Compound	Symmetry	Case	Functional	Volume [Å³/atom]	experiment
cadmium zinc oxide (CdZnO2)	P-4m2, No. 115	+1.5% [100] uniaxial strain	CHGNet 0.3.0 (machine-learned potential)	14.7	-
Ti4Hf2CN	P-3m1, No. 164	-	PBE	15.2	-
KTiSSe	Pmm2, No. 25	-	LDA	28.2	-
β-elemental tin	-	(001) in-plane biaxial strain of -3%	TPSS	26.4	unstrained Sn (I41/amd): volume 27.05 Å³/atom (diffraction)
lead hafnium tin oxide (Pb2HfSnO6)	P4/mmm, No. 123	pressurized to 8 GPa	PBEsol	13.1	-
Sc2GeSiO7	Cm	+0.8% biaxial strain in the (010) plane	rigid-ion Morse (force field)	12.2	-
Ge3Sn3N8	R3	-	PBEsol	13.2	-
magnesium zinc oxide (MgZn4O5)	P3m1, No. 156	P3m1 atomic arrangement with 10% mixed pairs	rigid-ion Morse (force field)	11.7	-